Computed values

formula	symmetry	functional	result	observed
Ni	Fm-3m	DFT-r2SCAN	ħω_p (intraband, unscreened) 7.80 eV; lowest volume plasmon energy Ep 5.11 eV; plasmonic quality factor −ε1/ε2 at 633 nm 0.58; solar absorptance at zero transmittance 26 %; daylight transmittance of a 10 nm film 17 %; average interband ε₂ between 800 and 2500 nm 29	plasma energy = 4.88 eV (Drude fit by eye to infrared optical constants)
Li2CeP2	P-3m1	r2SCAN shifted to the HSE06 gap	refractive index in the long-wavelength limit 3.21; high-frequency dielectric constant 10.3; refractive index n (λ = 589 nm) 4.53; long-wavelength birefringence 0.452; optical anisotropy Δn (589 nm) 0.902; E_onset (direct absorption, α = 1/μm) 1.85 eV	-